{"formula": "AlNi₆Cr", "sg": "P4/mmm", "xc": "MS0", "theoretical energy band gap [eV]": 0.00}
{"formula": "SnGa₃Ag₁₂", "sg": "P4/mmm", "xc": "r²SCAN", "theoretical energy band gap [eV]": 0.00}
{"formula": "PbNiCe", "sg": "P6₃/mmc", "xc": "HSE", "theoretical energy band gap [eV]": 0.39}
{"formula": "PdTiS₂", "sg": "P6̄m2", "xc": "HSE", "theoretical energy band gap [eV]": 0.00}
{"formula": "Sb₂SSe₂", "sg": "Cc", "xc": "TPSSh", "theoretical energy band gap [eV]": 1.13, "experiment": "Sb2SSe2 (alloy, Pnma): band gap 1.25 eV (nanostructure, optical absorption)"}
{"formula": "TaYN₂O", "sg": "P3₂21", "xc": "HSE", "theoretical energy band gap [eV]": 2.91, "experiment": "TaYN2O (alloy, Pnma): band gap 2.1 eV (diffuse reflectance)"}
{"formula": "Y₆As₂SbBi₃", "sg": "C2/m", "case": "at a pressure of 4 GPa", "xc": "vdW-DF2", "theoretical energy band gap [eV]": 0.00}
{"formula": "NiIr₅", "sg": "Cmmm", "case": "keeping the Co₅Ni lattice", "xc": "HSE", "theoretical energy band gap [eV]": 0.00}
{"formula": "C₆H₄F₈N₂O₆", "sg": "P1̄", "case": "+1.6% biaxial strain parallel to (100), zero out-of-plane strain", "xc": "HISS", "theoretical energy band gap [eV]": 7.35}
{"formula": "CO₂", "sg": "P4₂/mnm", "case": "at a pressure of 1.5 GPa", "xc": "HSE06+D3(BJ)", "theoretical energy band gap [eV]": 8.48}
{"formula": "TaPb₂ScO₆", "sg": "P2₁/c", "case": "at a pressure of 6 GPa", "xc": "B3PW91", "theoretical energy band gap [eV]": 4.04}
{"formula": "chalcopyrite GaCuS₂", "sg": "I4̄2d", "case": "ε_biax = -3.6% in the (110) plane", "xc": "MS2", "theoretical energy band gap [eV]": 1.29, "experiment": "unstrained GaCuS2 (I-42d): band gap 2.46 eV (single crystal, 110 K, direct, A transition, E parallel c, stoichiometric yellow crystal, reflection)"}
{"formula": "Ga₂In₂GeO₈", "sg": "C2/m", "case": "-3% biaxial strain parallel to (001), zero out-of-plane strain", "xc": "revTPSS", "theoretical energy band gap [eV]": 2.22}
{"formula": "C11H7N", "sg": "P21", "case": "+1.5% biaxial strain in the (001) plane", "xc": "rVV10", "theoretical energy band gap [eV]": 2.50}
{"formula": "AlCsS₂", "sg": "C2/c", "case": "keeping the CsAlSe₂ lattice", "xc": "TASK", "theoretical energy band gap [eV]": 5.84}
{"formula": "Ag3HfF7", "sg": "Cm", "case": "+1.2% uniaxial strain along [100]", "xc": "HSE", "theoretical energy band gap [eV]": 3.47}
{"formula": "Rh₃Li₂NaS₆", "sg": "R3̄", "case": "uniaxial strain ∥ [0001]: +1.6%", "xc": "HSE", "remark": "doubtful: the k-points may have missed a band edge, or a crossing of bands", "theoretical energy band gap [eV]": 2.13}
{"formula": "In₂MgS₄", "sg": "P6₃mc", "case": "uniaxial strain ∥ [11̄00]: -0.5%", "xc": "HSE06@PBE", "theoretical energy band gap [eV]": 1.50}
{"formula": "Sb₄MnSe₈", "sg": "R3̄m", "xc": "GGA-PBEsol", "theoretical energy band gap [eV]": 0.00}
{"formula": "ordered Mg₀.₂₅Cd₀.₃₇₅Hg₀.₃₇₅Se₀.₂₅Te₀.₇₅", "sg": "P1", "xc": "r²SCAN", "theoretical energy band gap [eV]": 0.55}
{"formula": "InGa4AlN6", "sg": "P3", "case": "-1.5% uniaxial strain along [0001], other dimensions held", "xc": "r2SCAN+D3(BJ)", "theoretical energy band gap [eV]": 2.34}
{"formula": "InCu₂AgPd₂", "sg": "P6̄m2", "case": "at a pressure of 8 GPa", "xc": "GGA-PBEsol", "theoretical energy band gap [eV]": 0.00}
{"formula": "Zr3As4", "sg": "I-43d", "case": "-0.8% uniaxial strain along [001]", "xc": "HSE", "theoretical energy band gap [eV]": 0.00}
{"formula": "Cu₂MgF₁₂", "sg": "P4̄m2", "case": "at a pressure of 0.5 GPa", "xc": "r2SCAN+D3(BJ)", "theoretical energy band gap [eV]": 0.45}